Within PBE, cubic Ag (space group Fm-3m, No. 225) is found to have a D(E) averaged from about 0.2 eV below to about 0.2 eV above EF of 0.275 states/eV per atom, an avg. Fermi velocity vF of 13.93 10⁵ m/s, a polycrystalline shear modulus in the Voigt-Reuss-Hill approximation of 27.18 GPa, an E_Hill of 74.18 GPa, an elastic tensor component C11 of 111.0 GPa and an elastic tensor component C12 of 81.73 GPa. In experiments on it, the shear modulus is 28 GPa (single crystal), the Young's modulus is 80 GPa (fcc, 293 K), the C11 is 122.2 GPa (fcc, single crystal, 298 K, adiabatic) and the C12 is 93.7 GPa (single crystal, 298 K).
tetragonal hafnium tungsten oxide HfWO4 (space group P4/mmm, No. 123) ((110)-plane biaxial strain: +3%, cell clamped out of plane) was studied in PBEsol, where its D(E) averaged from about 0.2 eV below to about 0.2 eV above EF equals 0.826 states/eV per atom, its strain energy Es equals 36.58 meV atom⁻¹ and its direction-averaged in-plane stress σip (positive for tension) equals 18.34 GPa.
Co2Cu (space group I4/mmm) was studied in RPBE, where its D(E) averaged from about 0.2 eV below to about 0.2 eV above EF equals 0.920 states/eV per atom, its avg. Fermi velocity vF equals 3.496 10⁵ m/s, its spin polarization near EF equals -67.99 % and its maximum atom-resolved spin moment equals 1.606 μB.
Within LDA, NiAs-type BeTe (space group P63/mmc) is found to have a D(E) averaged from about 0.2 eV below to about 0.2 eV above EF of 0.152 states/eV per atom and an avg. Fermi velocity vF of 5.409 10⁵ m/s.
Within PBE, ThCr2Si2-type Co2LaP2 (space group I4/mmm, No. 139) is found to have a D(E) averaged from about 0.2 eV below to about 0.2 eV above EF of 0.689 states/eV per atom, a spin polarization near EF of 41.59 % and a maximum atom-resolved spin moment of 0.427 μB. In experiments on it, the ordered moment is 0.46 μB (single crystal, for Co, 2 K, spontaneous magnetisation per Co).
Within PBE, rhombohedral In2PSb (space group R3m, No. 160) (remark: doubtful) is found to have a D(E) averaged from about 0.2 eV below to about 0.2 eV above EF of 0.058 states/eV per atom.
CuAl7 (space group P-6m2) was studied in rSCAN, where its D(E) averaged from about 0.2 eV below to about 0.2 eV above EF equals 0.414 states/eV per atom.
tetragonal cobalt iron nitride CoFeN2 (space group P-4m2, No. 115) (ε_biax = +2.4% in the (001) plane) was studied in PBEsol, where its D(E) averaged from about 0.2 eV below to about 0.2 eV above EF equals 0.676 states/eV per atom, its avg. Fermi velocity vF equals 3.336 10⁵ m/s, its strain energy Es equals 9.350 meV atom⁻¹ and its direction-averaged in-plane stress σip (positive for tension) equals 6.554 GPa.